Q: What does optB86b-vdW give for tantalum niobium chromium nitride (Ta2NbCr3N6) (space group P31m, No. 157) (remark: doubtful: it includes the strain energy of another functional's geometry)?
A: The ΔE_mix vs. P3m1 NbCrN2 and P3m1 TaCrN2 is -3.281 meV per atom.

Experimentally, CdSe (P63mc) has a shear modulus of 15.3 GPa and a Young's modulus of 42 GPa.
Task: estimate the r²SCAN+D4 result for cadmium selenide (CdSe) (space group P4/nmm, No. 129).
Answer: Hill shear modulus 13.54 GPa, modulus of elasticity (Hill average) 35.22 GPa, c11 57.25 GPa, c12 45.65 GPa, c13 22.50 GPa and c33 23.44 GPa

Q: What does DFT-PBE give for a (010)-oriented surface of tantalum iridium silicide (TaIrSi) (space group Pnma, No. 62) (slab thickness = 7.6 Å)?
A: The surface energy σ is 2.83 J/m².

Task: estimate the DFT (LDA) result for the (010) surface of RuIrO4 (space group Cmmm) (12.6 Å film) (remark: doubtful: it includes the strain energy of another functional's geometry).
Answer: surface energy σ 1.89 J/m²

Q: What does DFT (LDA) give for the point defect V_Se⁰ in sodium gallium selenide (NaGaSe2) (space group I4/mcm, No. 140) (relative to the pure elements, supercell of 32 atoms) (remark: doubtful: it includes the strain energy of another functional's geometry)?
A: The defect formation enthalpy ΔH_f is 2.61 eV.

Q: What does MACE-MPA-0+D3(BJ) (machine-learned potential) give for ordered W0.5Mo0.5S1.5Te0.5 (space group Pmn21, No. 31)?
A: The incompressibility is 53 GPa.

Task: estimate the MACE-MPA-0 (machine-learned potential) result for the (010) surface of Si2N2O (space group Cmc21) (5.5 Å film).
Answer: surface energy σ 1.93 J/m²

Q: What does DFT-PBEsol give for the point defect S_N (site 2 of 5) in ordered Ta0.6Nb0.4N (space group Amm2, No. 38) (20% S-doped)?
A: The density of electronic states g(E) within roughly 0.4 eV on either side of the Fermi level is 0.235 states/eV per atom.

When Ag3Sb (Pmm2) is measured, the formation enthalpy is 1.13 kJ/mol (powder, EMF of galvanic cells against temperature).
Task: estimate the DFT (LDA) result for dyscrasite (Ag3Sb) (space group Pmm2, No. 25).
Answer: enthalpy of formation 0.09 eV atom⁻¹

Q: What does DFT-PBE give for a two-dimensional (2D) nanosheet of manganese chloride (MnCl3) (space group P3212, No. 153) (2 layers thick) (remark: not the ground state)?
A: The calculated bandgap energy is 0.36 eV.

Q: What does PET-OMAD-S+D3(BJ) (machine-learned potential) give for Li3PSe4 (space group I-42m, No. 121)?
A: The enthalpy of formation is -0.72 eV atom⁻¹.

Q: What does HSE06@PBE give for tetragonal ZrO2 (100) (slab thickness = 9.0 Å)?
A: The ionization potential is 6.27 eV.

Q: What does DFT-PBEsol give for Hf2CN (10-10) (space group P-3m1, No. 164) (slab thickness = 8.2 Å)?
A: The surface energy σ is 2.77 J/m².

Task: estimate the DFT-PBEsol result for a (100)-oriented film of niobium carbide (Nb2C) (~11 Å thick, outermost Nb replaced by Ta).
Answer: average nearest-neighbor distance ⟨d_NN⟩ 2.135 Å, thickness d from the bottommost to the topmost atom 9.443 Å and distance from a substituent to the closest unsubstituted atom of the slab 2.083 Å

Task: estimate the DFT-HSE06 result for the point defect Ni_Ag in NaAgSc2Te2Se2 (space group P4/mmm, No. 123) (1 out of 4).
Answer: net spin magnetisation per cell 2.635 Bohr magnetons and maximum spin magnetic moment on a single atom 1.394 Bohr magnetons

Task: estimate the DFT-r2SCAN result for ordered Si0.5Sn0.5 (10-10) (space group P63mc, No. 186) (hydrogen-terminated film, 3.7 Å thick).
Answer: CBM depth below vacuum 3.33 eV

Q: What does DFT-PBE give for chromium nitride (CrN) (space group I4/mmm, No. 139) (remark: doubtful)?
A: The density of electronic states g(E) within roughly 0.4 eV on either side of the Fermi level is 0.532 states/eV per atom.

Q: What does PBE+D3(BJ) give for the point defect Se_i⁰ in ordered HfSe0.75Te1.25 (space group P3m1, No. 156) (36-atom simulation cell)?
A: The density of electronic states g(E) within roughly 0.4 eV on either side of the Fermi level is 0.240 states/eV per atom.

Task: estimate the DFT-r2SCAN result for the point defect Ni_Sn⁰ in intermetallic Ni4AuCuSn2 (space group R-3m, No. 166) (relative to the pure elements, supercell of 32 atoms).
Answer: defect formation enthalpy ΔH_f 1.25 eV

Task: estimate the DFT-PBE result for the point defect V_Al⁰ (4-fold site) in intermetallic RuCuAl4 (space group R-3m, No. 166) (24-atom simulation cell).
Answer: density of electronic states g(E) within roughly 0.4 eV on either side of the Fermi level 0.445 states/eV per atom

Q: What does DFT (LDA) give for SnSi3C4 (space group P-43m)?
A: The harmonic mean of the directional hole effective masses is 0.582 m_e, the Hill shear modulus is 164.6 GPa, the modulus of elasticity (Hill average) is 389.6 GPa, the highest zone-center phonon frequency of the computed cell is 800.8 cm^-1, the ΔE_mix vs. F-43m SiC and F-43m SnC is 84.36 meV per atom and the Voigt-Reuss-Hill Poisson ratio ν_VRH is 0.183.

Q: What does PBE+D3(BJ) give for TiSSe (space group P63mc)?
A: The enthalpy of formation is -1.27 eV atom⁻¹.

Q: What does WC give for a neutral In-on-Sb antisite in In2AsSb (space group P-4m2) (32-atom cell, from the pure elements) (remark: doubtful: it includes the strain energy of another functional's geometry)?
A: The defect formation enthalpy ΔH_f is 1.16 eV.

Task: estimate the DFT-PBEsol result for W3Ge2Si4 (001) (space group C2/m, No. 12) (slab thickness = 18.0 Å).
Answer: density of electronic states g(E) within roughly 0.2 eV on either side of the Fermi level 0.405 states/eV per atom